First-principles data

mBEEF predicts that LaYZn₂In₂ [P3̄m1, no. 164] (remark: doubtful: it includes the strain energy of another functional's geometry) has a formation energy of -0.57 eV per atom. SevenNet-l3i5 (machine-learned potential) predicts that RbBrF₂ [R3̄m, no. 166] (remark: doubtful: it relaxed to a cell whose proportions differ from the given one's by over 8%) has a formation energy of -1.78 eV per atom. Experimentally, K2S (Fm-3m) has a formation enthalpy of -380.6 kJ/mol (powder, 298.15 K, National Bureau of Standards selected value from evaluated thermochemical measurements). vdW-DF-C09 predicts that antifluorite K₂S has a formation energy of -1.32 eV per atom. rVV10 predicts that Zr₂SSeTe₂ [P3m1, no. 156] has a formation energy of -1.17 eV per atom. DFT-LDA gives K2Na2SSe [P4mm] a formation energy of -1.16 eV per atom. vdW-DF-cx predicts that NaZn₂AlS₄ [I4̄2m, no. 121] (remark: doubtful: it includes the strain energy of another functional's geometry) has a formation energy of -1.07 eV per atom. HSE predicts that BaTl₂As₂ [R3̄m, no. 166] (remark: doubtful: it includes the strain energy of another functional's geometry) has a formation energy of -0.52 eV per atom. DFT-LDA predicts that Hf2Zr4Ga3O3 [P1] (remark: doubtful: it includes the strain energy of another functional's geometry) has a formation energy of -1.69 eV per atom.